First-principles data

ordered Al₀.₂₅In₀.₇₅P₀.₅As₀.₂₅Sb₀.₂₅ in Cm by DFT-r2SCAN -> mean electron effective mass 0.07 m_e
stannic selenide in I4₁/amd, Al(Sn) defect, 1-in-8 replacement by DFT-PBEsol (remark: doubtful: it includes the strain energy of another functional's geometry) -> substitution energy -0.42 eV
delafossite silver chromium dioxide in R3̄m, Pb(Ag) defect, 1-in-7 replacement by DFT-PBE (remark: not the ground state) -> net spin moment of the cell 19.99 μB, largest spin moment on one atom 2.762 μB
wurtzite carborundum by PET-OMat-S (machine-learned potential) -> elastic Debye temperature 1147 K; vs experiment: SiC (phase not stated): Debye temperature = 1200 K (298 K)
Si₃GeSn₂(100) slab in Imm2, H-passivated thin film, t = 8.2 Å by PW91 -> computed band gap 0.99 eV
CaCN2 in R-3m, neutral Ca interstitial, 32-atom cell by DFT-r2SCAN -> largest shift of a host atom 0.691 Å
Zr2Pt2Si3Ge in Pmm2 by MACE-MPA-0 (machine-learned potential) (remark: doubtful: the cell and its end members may not have kept one structure) -> energy of mixing from ZrPtSi2 and ZrPtGe2 in the Pmma structure 11.57 meV/atom
Ni2TlS2 in I4/mmm by DFT-r2SCAN -> lattice constant a 3.772 Å, lattice constant c 12.82 Å, density 7.029 g/cm³, mean distance to the nearest neighbour 2.452 Å, shortest distance between two atoms 2.229 Å; vs experiment: a = 3.79, c = 12.77 Å (ThCr2Si2-type tetragonal, 300 K, powder XRD)
NaMnFeAs₂ in Cmme by DFT-r2SCAN (remark: doubtful: it includes the strain energy of another functional's geometry) -> formation energy -0.27 eV/atom
K₃TaNb₂O₉ in P4mm, neutral V(O) defect (site 3 of 6), calculated in a cell of 30 atoms by DFT-PBE -> mean outward shift of the defect site's first shell of neighbours 0.093 Å, largest shift of a host atom 0.105 Å
WC-type zirconium monotelluride by DFT-PBEsol -> lattice constant a 3.738 Å, lattice constant c 3.856 Å; vs experiment: a = 3.763, c = 3.862 Å (diffraction)
Hf2TiC3 in P-3m1, (10-10) surface, 8.3 Å film by DFT-PBE -> density of states within about 0.2 eV of the Fermi level 0.542 states/eV per atom
xenotime yttrium(III) phosphate by SevenNet-0 (machine-learned potential) -> formation energy -3.07 eV/atom
KPd₂O₃ in R3̄m, Ba(K) defect, 1-in-8 replacement by DFT-r2SCAN -> substitution energy -1.82 eV
Lu₄S₅O(100) slab in C2, d_slab = 14.7 Å by HSE06+D3(BJ) -> computed smallest direct gap 3.661 eV
Pt₃Se₄Te₂ in P3m1 by vdW-DF-cx -> volume 22.1 Å³/atom